Computed values

Compound & Space group & Method & Result & observed \\
\hline
monoclinic ordered Na$_3$Sr$_{0.5}$Ca$_{0.5}$BiO$_5$ & C2 & hybrid DFT (HSE06) & calculated lowest direct bandgap 3.10 eV; calculated energy gap including spin-orbit interaction 3.02 eV & - \\
orthorhombic InBr & Cmcm & hybrid DFT (HSE06) & calculated lowest direct bandgap 1.70 eV; calculated energy gap including spin-orbit interaction 1.38 eV & smallest direct gap = 2.33 eV (2 K, polarised reflection), band gap = 2.13 eV (an indirect exciton gap, at 2 K, by wavelength-modulated absorption, on a single crystal) \\
orthorhombic Y$_2$AlO$_4$I & Pbcm & hybrid DFT (HSE06) & calculated lowest direct bandgap 5.00 eV & - \\
trigonal Be$_4$Si$_3$BC$_3$N & P3m1 & hybrid DFT (HSE06) & calculated lowest direct bandgap 3.77 eV & - \\